DFT results

formula & space group & system & experiment & functional & result \\
\hline
Al₂InPAs₂ & I-4m2, No. 119 & at a pressure of 1 GPa & - & PET-OMat-S (machine-learned potential) & average volume per atom 24 Å3/atom \\
MgGeN2 & R-3m & - & MgGeN2 (Pna21): band gap = 4.28 eV (film, optical transmittance) & HSE & theoretical Eg 1.3 eV \\
Ca₃Sb₂S₄Te₂ & R-3m, No. 166 & -1.5% isotropic strain within the (0001) plane & - & MACE-MPA-0+D3(BJ) (machine-learned potential) & strain energy 3.303 meV per atom; average in-plane stress (σxx + σyy)/2 (tensile > 0) -1.388 GPa \\
2H-tantalum disulfide & P6₃/mmc, No. 194 & +3% isotropic strain within the (0001) plane & - & rev-vdW-DF2 & density of states within about 0.2 eV of the Fermi energy 0.891 states/eV per atom; strain energy 27.66 meV per atom; average in-plane stress (σxx + σyy)/2 (tensile > 0) 7.415 GPa \\